Computed values

When In on the Sn site paired with In on the Sn site in α-SnO is calculated with hybrid DFT (HSE06), the net spin moment (charge 0) is 0 μB, the net spin moment (charge -1) is 1 μB and the net spin moment (charge -2) is 0 μB. When delta-GaSe (#186) is calculated with r²SCAN+rVV10, the theoretical least direct gap is 1.44 eV. As measured, GaSe (P63mc) has a band gap of 3.5 eV (film, 1 layer, 77 K, scanning tunnelling spectroscopy). We ran r²SCAN+U on a random solid solution of YTi0.5Cr0.5O3 (#62) and found that its formation energy is -3.4 eV/atom. We ran hybrid DFT (HSE06) on H in an interstitial position in rhombohedral GeSb2Te4 (#160) and found that its transition level above valence band (+1/0) is 0.40 eV and its transition level below conduction band (+1/0) is 0.00 eV. We ran r²SCAN+rVV10 with HSE06 band edges on Sb on the Te site in rhombohedral LaSrSbTe (#160) (in the growth that favours it most) and found that its formation energy with Fermi level in mid gap is -0.03 eV. We ran DFT (r2SCAN) on Ge on C's site next to S on C's site in C (Fd-3m) and found that its transition level above valence band (+2/+1) is 1.74 eV, its transition level above valence band (+1/0) is 2.91 eV and its transition level above valence band (0/-1) is 4.32 eV. When the (111) surface of Ba2SnS3F2 (Pnma) (ending in 2 S over half a plane of Sn, half a plane of S and Sn, from the bulk band edges) is calculated with hybrid DFT (HSE06), the electron affinity is 3.4 eV. When Ni_i migration in zircon-type HfSiO4 (q = +2, unpaired electrons: 2) is calculated with DFT (r2SCAN) (remark: this method missed its lab check), the migration barrier (along [0 0 1]) is 0.81 eV.